rhombohedral SrAcGaTiO6 (R3), nonmagnetic calculation / PBE0 / volume 12.0 Å^3/atom
hexagonal BaY4Ga2Te4 (P63/mmc) / DFT (r2SCAN) / volume 28.8 Å^3/atom
Ti3Nb2CN4 (C2/m) / DFT (r2SCAN) / volume 10.1 Å^3/atom
trigonal CaZn2Si4As6 (P3) / DFT (r2SCAN) / volume 24.4 Å^3/atom
cubic CrTe (Fm-3m) / DFT (r2SCAN) / volume 23.6 Å^3/atom [experiment: CrTe (P63/mmc): volume = 21.31 Å³/atom (diffraction)]
tetragonal BaInO (P4/mmm) / DFT (r2SCAN) / volume 23.2 Å^3/atom
tetragonal NiSeS (I4/m) / r2SCAN+rVV10 / volume 18.9 Å^3/atom
orthorhombic MgCuZn (Imma) / DFT (r2SCAN) / volume 14.8 Å^3/atom